| formula | symmetry | method | mean atomic volume [Å³/atom] | experimental value |
|---|---|---|---|---|
| Co₂CdF₆ | P3̄1m | PBEsol | 13 | - |
| Pd₅ZrSc₄ | P4/mmm | MACE-MPA-0 (machine-learned potential) | 18 | - |
| Al₃Dy | Pm3̄m | MS-B86bl | 19 | - |
| CoFe | R-3m | PBEsol | 11 | CoFe (Pm-3m): volume = 11.66 Å³/atom (diffraction) |